Mg26O25 in Pmmm was studied in DFT (PBEsol), where its mean atomic volume equals 11.2 Å3/atom. MgHg4SeS4 in I-4 was studied in r2SCAN meta-GGA, where its mean atomic volume equals 25.9 Å3/atom. Mg$_3$Si$_8$O$_{19}$ in C2/c was studied in r2SCAN meta-GGA, where its mean atomic volume equals 12.0 Å3/atom. Within r2SCAN meta-GGA, Ta$_2$Co$_3$Rh$_3$ intermetallic in Im$\bar{3}$m is found to have a mean atomic volume of 13.4 Å3/atom. Within r2SCAN+rVV10, yttrium vanadate in I4$_1$/amd is found to have a mean atomic volume of 13.2 Å3/atom. As measured, it has a volume of 13.28 Å³/atom (diffraction). Hf$_5$C$_3$Te in P$\bar{6}$2m was studied in r2SCAN meta-GGA, where its mean atomic volume equals 15.9 Å3/atom. Within r2SCAN meta-GGA, BaBiO3 in Pnnm is found to have a mean atomic volume of 17.4 Å3/atom. In experiments on BaBiO3 (C2/m), the volume is 16.51 Å³/atom (diffraction). SrCa$_2$SiO$_5$ in P2$_1$/c was studied in r2SCAN meta-GGA, where its mean atomic volume equals 13.8 Å3/atom. Within r2SCAN meta-GGA, Li4Hf2O5 in P1 is found to have a mean atomic volume of 11.0 Å3/atom. Within r2SCAN meta-GGA, Hf$_3$Ta$_2$Si$_6$S in Pmmn is found to have a mean atomic volume of 16.0 Å3/atom. Within r2SCAN meta-GGA, cobalt nickel germanide (CoNi$_6$Ge) in Fm$\bar{3}$m is found to have a mean atomic volume of 10.9 Å3/atom. Within vdW-DF-cx, rubidium rhodium iodide (Rb$_3$Rh$_2$I$_9$) in R3m is found to have a mean atomic volume of 37.3 Å3/atom. Within r2SCAN+U, beryllium cobalt rhodium oxide (BeCoRhO$_4$) in Pnma is found to have a mean atomic volume of 9.5 Å3/atom. Within r2SCAN+rVV10, Ta$_2$CSeS in P3m1 is found to have a mean atomic volume of 16.5 Å3/atom. Within r2SCAN meta-GGA, Zr$_2$RuPd$_2$ intermetallic in I4/mmm is found to have a mean atomic volume of 17.2 Å3/atom. Cs$_8$Sn$_7$PoI$_8$O$_{48}$ in C2 was studied in r2SCANh, where its mean atomic volume equals 18.6 Å3/atom. platinum copper telluride (Pt$_6$CuTe) in Fm$\bar{3}$m was studied in r2SCAN+rVV10, where its mean atomic volume equals 15.5 Å3/atom. Within r2SCAN meta-GGA, silicon(IV) oxide in I$\bar{4}$3m is found to have a mean atomic volume of 18.7 Å3/atom. Measurements on SiO2 (P3221) find a volume of 12.55 Å³/atom (diffraction). NiTi(BO$_3$)$_2$ in R$\bar{3}$ was studied in r2SCANh, where its mean atomic volume equals 8.9 Å3/atom. Within r2SCAN+rVV10, platinum indium antimonide (PtIn$_{32}$Sb$_{31}$) in Cm is found to have a mean atomic volume of 34.4 Å3/atom. antiperovskite La$_3$PbC was studied in r2SCAN+rVV10, where its mean atomic volume equals 28.4 Å3/atom. copper niobium oxide (CuNbO$_3$) in R3c was studied in r2SCANh, where its mean atomic volume equals 11.0 Å3/atom. Experiment gives CuNbO3 (C2/m) a volume of 13.54 Å³/atom (diffraction). Within r2SCAN+rVV10, GaAlSi2Se2 in R-3m is found to have a mean atomic volume of 23.3 Å3/atom. Ni$_2$GeTe in R3m was studied in r2SCAN meta-GGA, where its mean atomic volume equals 17.1 Å3/atom. Within r2SCAN+rVV10, potassium iridium boride (KIr$_3$B$_2$) in P$\bar{3}$c1 is found to have a mean atomic volume of 21.9 Å3/atom. Within r2SCAN+rVV10, LISe in Pna2$_1$ is found to have a mean atomic volume of 25.9 Å3/atom. RuAl$_2$ intermetallic in I4/mmm was studied in r2SCAN meta-GGA, where its mean atomic volume equals 13.7 Å3/atom. scandium tungsten nitride (Sc$_3$W$_8$N$_{16}$) in R$\bar{3}$m was studied in r2SCAN meta-GGA, where its mean atomic volume equals 10.2 Å3/atom. calcium beryllium zinc phosphide (Ca$_2$BeZn$_3$P$_4$) in C2/m was studied in r2SCAN meta-GGA, where its mean atomic volume equals 18.3 Å3/atom. Within r2SCAN+rVV10, potassium aluminum oxide (K$_3$Al$_{11}$O$_{18}$) in C2 is found to have a mean atomic volume of 11.5 Å3/atom. Within DFT (PBEsol), Ru10Ir17 in F-43m is found to have a mean atomic volume of 13.8 Å3/atom. Rb3KPd2Te2O10 in P21/m was studied in r2SCAN meta-GGA, where its mean atomic volume equals 15.3 Å3/atom.